Simulation summary

[PBE] zinc-blende GaN in F-43m: V/N = 11.8 Å3/atom [experimental value: GaN (P63mc): volume 11.52 Å³/atom (diffraction)]
[HSE06] BaAl₂TiO₆ in P4/mmm, with the lattice vectors of BaAl₂HfO₆: calculated bandgap = 1.27 eV
[AM05] IrSb3 in Im-3: calculated minimum direct energy gap = 0.183 eV
[SevenNet-0 (machine-learned potential)] Sc₂YAl₃O₉ in Cmmm: V/N = 10.1 Å3/atom
[optB88-vdW] Ta₂Nb₂AsP₃ in Cm, (010) biaxial strain, ε = -2.4% (remark: doubtful): electronic DOS in a window of about ±0.2 eV centered on the Fermi energy = 0.117 states/eV per atom
[r²SCAN] B₂NP in P3m1: conduction-band effective mass = 0.41 mₑ
[PBEsol] MgCd2ZnO4 in Pm, +2% uniaxial strain along [001]: longest Mg bond length in the first coordination shell = 1.996 angstrom, avg. transverse strain εT = -1.074 %
[r²SCAN] HfTa2C3 in I4/mmm: V/N = 11.5 Å3/atom
[PBE] NaCuH₂Se₂ in Pccm: formation enthalpy = -0.26 eV/atom
[mBJ] OsSe₂ in Pnnm: calculated bandgap = 0.54 eV
[PBEsol] rhombohedral GeSe: crystal density = 5.748 g/cm³, average nearest-neighbor distance = 2.662 angstrom, unit-cell edge length a = 3.919 angstrom, lattice parameter c = 9.880 angstrom, average distance from the Se site to its 6 nearest neighbors = 2.805 angstrom [experimental value: c = 10.01 Å (powder XRD); GeSe (orthorhombic, Pnma): density 5.52 g/cm³]
[r²SCAN] TaW in Cmmm: K0 = 253 GPa
[PBEsol] YSc₆N₇ in C2/m: V/N = 11.6 Å3/atom
[PBEsol] LaNiLi in P6̄2m, uniaxial [0001] strain of -3.6%: electronic DOS in a window of about ±0.2 eV centered on the Fermi energy = 0.639 states/eV per atom
[LDA] CuAu-ordered In₀.₅Ga₀.₅Sb in P4̄m2: minimum optical phonon frequency ω_min at the Γ point (imaginary modes negative) = 43.13 1/cm
[PBE] Al4P3Sb in R3m, +2% uniaxial strain along [0001], other dimensions held (remark: doubtful: the gap is so narrow that the bands may be crossed or inverted): calculated minimum direct energy gap = 0.545 eV